Computed values

compound, symmetry, case, experiment, theory, remark, result
VNiSi, F-43m, "(110) surface, 7.7 Å film", -, MACE-MPA-0 (machine-learned potential), -, surface energy 1.9 J/m²
NbSe2, -, "neutral selenium vacancy defect (Vac_Se) in a sheet, 36-atom simulation cell, Se-rich chemical potentials", -, PBE, doubtful: it includes the strain energy of another functional's geometry, formation energy 1.8 eV
rock-salt CTi, -, "manganese substitutional on titanium (Mn_Ti), 1/16 substitution", -, PET-OMat-S (machine-learned potential), -, substitution energy 2.5 eV
rhombohedral Sb2SeTe2, #160, -, "Sb2SeTe2 (alloy, R-3m): band gap = 0.42 eV (98 K, FTIR)", HSE06, -, calculated band gap 0.3 eV
trigonal Al2AsInP2, #156, -, -, HSE06@PBE, -, calculated band gap 2.1 eV
cubic Li2PtSb, #216, -, -, PBE, -, lattice constant a 6.361 Å; density 8.537 g/cm³; mean distance to the nearest neighbour 2.754 Å; shortest distance between two atoms 2.754 Å
CdSb2Sn, -, "(11-20)-oriented film, ≈7-Å-thick layer, indices in the ordered crystal's lattice basis", -, PBE, -, work function 4.7 eV
AlHOS, -, atomically thin sheet, -, PBE, doubtful: the cell and its end members may not have kept one structure, energy of mixing from HAlO2 and HAlS2 as such sheets -8.404 meV/atom
(11-20)-oriented NiAs-type CuSn surface, #194, thickness t = 4.1 Å, -, PBEsol, -, mean distance to the nearest neighbour 2.556 Å; distance between the film's outermost nuclei 2.072 Å; shortest distance between two atoms 2.494 Å
(001)-oriented tetragonal F2Sn surface, -, thickness t = 8.2 Å, -, PBE, -, calculated band gap 3.8 eV
(11-20)-oriented rhombohedral GdInN2 surface, #166, thickness t = 5.2 Å, -, PET-OMat-S (machine-learned potential), -, surface energy 1.6 J/m²
WO3, Pm-3m, "neutral O vacancy, 32-atom cell", -, PBE, "doubtful: the moment doesn't fit the electron count, so bands are partly filled on this k-mesh", net spin moment of the cell 0.665 μB; largest spin moment on one atom 0.135 μB
cubic Ge3Nb, #223, "neutral niobium vacancy defect (Vac_Nb), 32-atom simulation cell, Nb-rich chemical potentials", -, PBE, -, formation energy 0.6 eV
triclinic MgN8Si4Zn3, #1, -, -, PET-OMAD-S (machine-learned potential), -, formation energy -1.0 eV per atom
HfTiC2, P4/mmm, "V substituting for Ti, 1 in 8", -, PBEsol, -, lattice constant a 3.158 Å; lattice constant c 4.444 Å; mean distance from the doped site to its 6 nearest neighbours 2.196 Å; change in volume per atom -0.687 %
trigonal CuNiSb2, #164, -, -, LDA, -, density of states within about 0.2 eV of the Fermi level 0.383 states/eV per atom; mean Fermi velocity 7.344 10⁵ m/s
tetragonal C2NbTa, #123, "neutral tantalum vacancy defect (Vac_Ta), 32-atom host supercell", -, PBE, -, density of states within about 0.4 eV of the Fermi level 0.320 states/eV per atom
hexagonal MoSeTe, #186, -, -, r²SCAN, -, mean electron effective mass 0.48 electron masses
tolbachite (Cl2Cu), -, "atomically thin sheet, N = 2 layers", -, PBE+D3(BJ), doubtful: the reference from which the result counts may be unsound, cleavage energy 0.1 J/m²
(11-20)-oriented α-AgGaO2 surface, #166, thickness t = 9.0 Å, bulk AgGaO2 (Pna21): band gap = 2.19 eV (powder), HSE06@PBE, -, calculated smallest direct gap 1.938 eV
zinc-blende GaSb, -, "neutral gallium vacancy defect (Vac_Ga), 32-atom simulation cell, Sb-rich chemical potentials", -, PET-OMat-S (machine-learned potential), -, formation energy 1.6 eV
(001)-oriented orthorhombic Hf2N3Ti surface, #71, thickness t = 18.7 Å, -, PBEsol, -, mean distance to the nearest neighbour 2.157 Å; distance between the film's outermost nuclei 16.98 Å; shortest distance between two atoms 2.048 Å
tetragonal Ga4Na, #139, -, volume = 20.17 Å³/atom (diffraction), PBEsol, -, volume 20 Å³ per atom
chalcopyrite CdGeP2, -, -, volume = 22.15 Å³/atom (diffraction), r²SCAN, -, volume 22 Å³ per atom
(001)-oriented tetragonal O2Ru surface, #136, thickness t = 4.6 Å, -, PET-OMat-S (machine-learned potential), -, surface energy 2.0 J/m²
TiWSi4, Amm2, -, -, PET-OMAD-S (machine-learned potential), -, formation energy -0.4 eV per atom
breithauptite (NiSb), #194, "neutral antimony vacancy defect (Vac_Sb), 48-atom host supercell", -, PBE, -, density of states within about 0.4 eV of the Fermi level 0.621 states/eV per atom
(100)-oriented orthorhombic Si4TaW surface, #65, thickness t = 6.9 Å, -, vdW-DF-C09, -, density of states within about 0.2 eV of the Fermi level 0.712 states/eV per atom
trigonal CdMnTe2, #156, -, -, PBEsol, not the ground state; doubtful: the gap is so narrow that the bands may be inverted, hole mass (harmonic mean over directions) 0.183 m_e
Sr2TiRuO6, P4/mmm, -, -, PBE, -, density of states within about 0.4 eV of the Fermi level 0.377 states/eV per atom
monoclinic PtSe3TeTi, #8, -, -, optB86b-vdW, -, density of states within about 0.2 eV of the Fermi level 0.284 states/eV per atom
trigonal MoS2Se2Ta, #156, "neutral selenium vacancy defect (Vac_Se) (next to 3 Mo), relative to the pure elements, supercell of 24 atoms", -, PBE+D3(BJ), -, formation energy 3.3 eV